Simulation summary

Within PBE, tetragonal Cs2HgO2 (space group I4/mmm, #139) is found to have a net magnetic moment μ of 0.00 μB per atom.
Within r2SCAN+U, orthorhombic NaNi2TeO6 (space group C222_1, #20) is found to have a cell volume per atom of 13.0 Å3/atom.
Within DFT (HSE06), MgFeO2 (space group I41/a) (start: HSE06) is found to have a HSE06 band gap before the G0W0 quasiparticle correction of 2.33 eV.
cubic GdMgPt2 (space group Fm-3m, #225) was studied in r2SCAN, where its maximum atomic magnetic moment μ_max equals 7.04 Bohr magnetons, its μ_0M equals 1.10 T, its absolute value of the spin polarization at E_F equals 15 % and its energy advantage of parallel spin alignment over the best alternative arrangement equals 3 meV per magnetic atom.
Within r2SCAN, rhombohedral Mn2Pd3Ag15 (space group R-3m, #166) is found to have a net magnetic moment μ of 0.00 μB per atom.
Within r2SCAN, cubic Cs2BiGaBr6 (space group Fm-3m, #225) is found to have a density of 4.41 g/cm³, an E_hull (compound itself excluded from the hull) of 71 meV/atom and a cohesive energy of 2.77 eV per atom.
Within r2SCAN+U+V, tetragonal LiNi2F5 (space group I4_1/amd, #141) (element: Ni) is found to have a mean U_LR (r2SCAN) of 5.57 eV and a metal–ligand ⟨V⟩ (LR, r2SCAN) of 0.74 eV.
monoclinic ThO(CN2) (space group P2_1/m, #11) was studied in r2SCAN, where its cell volume per atom equals 13.0 Å3/atom.
Within RPBE, trigonal NaAgTiF6 (space group P-31c, #163) (compare: mixture) is found to have a RPBE equilibrium volume of 16.77 Å3/atom and a formation energy computed using the RPBE functional of -2.714 eV per atom.
Sc2GeCl2 (space group R-3m) was studied in rev-vdW-DF2, where its E_f equals -1.67 eV per atom.
triclinic LiNbI2Br4 (space group P1, #1) was studied in HSEsol, where its cell volume per atom equals 31.6 Å3/atom.
UOsPN (space group P4/nmm) was studied in r2SCAN, where its E_f equals -1.14 eV per atom.
Within PBE, Sr2RhTaO6 (space group P21/c) is found to have a density of 7.21 g/cm³, an E_hull (compound itself excluded from the hull) of -12 meV/atom and a cohesive energy of 6.04 eV per atom.
cubic K2NiCl6 (space group Fm-3m, #225) was studied in r2SCAN+rVV10, where its net magnetic moment μ equals 0.00 μB per atom.
Within PBE, monoclinic CsAlSbCl7 (space group Cc, #9) is found to have a density of 2.25 g/cm³, an E_hull (compound itself excluded from the hull) of 10 meV/atom and a cohesive energy of 3.16 eV per atom.
Within r2SCAN, tetragonal LiTlO2 (space group P4_12_12, #92) is found to have a cell volume per atom of 14.3 Å3/atom.
Within HSE06+D3, monoclinic ZnAsO2Cl (space group P2_1, #4) is found to have an E_f of -1.27 eV per atom.
rhombohedral CaBi2SeS3 (space group R3m, #160) was studied in r2SCAN with spin-orbit coupling, where its valence-band-edge spin splitting calculated with r²SCAN equals 0.000 meV, its r2SCAN-calculated Rashba SOC parameter α of the VB edge equals 0.13 eV Å, its r2SCAN share of the spin texture along one axis near the VBM equals 50 %, its overall single-axis fraction of the VBM spin texture (r2SCAN) equals 50 % and its CBM spin splitting (r2SCAN) equals 34 meV.
triclinic Na2La3Fe3O12 (space group P1, #1) was studied in r2SCAN+U, where its cell volume per atom equals 11.8 Å3/atom.
Within r2SCAN, orthorhombic YCrRuB6 (space group Imm2, #44) (nonmagnetic calculation) is found to have a density of 5.96 g/cm³, a cohesive energy of 6.16 eV per atom and a density of states at the Fermi energy of 0.44 per eV per atom.
Measurements on Sc2W3O12 (Pbcn) find a volume of 18.16 Å³/atom (300 K, diffraction). Sc2W3O12 (space group R3) was studied in r2SCAN, where its cell volume per atom equals 20.1 Å3/atom.
Within r2SCAN+rVV10, Cs2AgNbS4 (space group Fddd) is found to have a calculated minimum direct band gap of 2.59 eV.
Within r2SCAN, orthorhombic La2Cr3O12 (space group C222, #21) is found to have a density of 3.30 g/cm³, an E_hull (compound itself excluded from the hull) of 45 meV/atom and a cohesive energy of 5.53 eV per atom.
orthorhombic SmIn6Sb (space group Cmcm, #63) was studied in r2SCAN, where its E_f equals -0.30 eV per atom.